{"formula": "sulvanite Cu3NbS4", "xc": "DFT (r2SCAN)", "average volume per atom [A^3/atom]": 20.6, "experiment": "volume = 20.80 Å³/atom (294 K, diffraction)"}
{"formula": "Sr3Lu2Si3O12", "sg": "Ia-3d", "case": "site: Sr", "xc": "PBEsol, at the ground state's structure", "estimated energy separation from the Ce³⁺ 5d state to the conduction band minimum [eV]": 0.83}
{"formula": "ordered ZnBeSe1.5S0.5", "sg": "Pmn2_1, orthorhombic", "xc": "DFT (r2SCAN)", "energy above the convex hull of competing phases [meV per atom]": 53, "cohesive energy [eV atom⁻¹]": 3.55}
{"formula": "CuSbY", "sg": "P-6m2, hexagonal", "xc": "DFT (r2SCAN)", "density [g cm⁻³]": 6.92, "energy above the convex hull of competing phases [meV per atom]": 84, "cohesive energy [eV atom⁻¹]": 4.37, "Fermi-level density of states [per eV per atom]": 0.28}